First-principles data

[MS2] rock-salt ScN [Fm-3m]: volume = 11.4 Å³ per atom [observed: volume = 11.39 Å³/atom (diffraction)]
[GGA-PBEsol] Cd3SeTe2 [No. 8], Cm atomic arrangement with 44% mixed pairs: energy of formation = -0.43 eV per atom
[GGA-PBEsol] ordered Zr0.5Ti0.5Si2 [No. 22]: density = 4.608 g/cm³, mean distance to the nearest neighbour = 2.589 Å, lattice constant a = 4.926 Å, lattice constant b = 8.423 Å, lattice constant c = 8.735 Å, mean distance from the Zr site to its 10 nearest neighbours = 2.746 Å
[GGA-PBEsol] niobia (Nb2O5) [No. 65]: volume = 13.7 Å³ per atom [observed: Nb2O5 (C2/c): volume = 11.91 Å³/atom (diffraction)]
[PET-OMat-S+D3(BJ) (machine-learned potential)] SnO [Pmn21], -0.5% uniaxial strain along [001]: volume = 18.0 Å³ per atom [observed: unstrained SnO (P4/nmm): volume = 18.13 Å³/atom (296 K, diffraction)]
[SCAN] BiRuY [No. 216] (remark: without LO-TO splitting): top optical phonon = 151 cm⁻¹
[LDA] TaV2CN2 [P3m1], on the lattice of TaNb2CN2: net moment = 0.00 μB per atom
[GW (G0W0@PBEsol)] SiGe [Cm], +1.6% biaxial strain in the (010) plane: computed band gap = 0.81 eV [observed: Si0.5Ge0.5 (alloy, amorphous): optical gap = 1.43 eV (film, hydrogenated a-Si,Ge:H, about 50 at.% Ge, magnetron sputtered, Tauc plot)]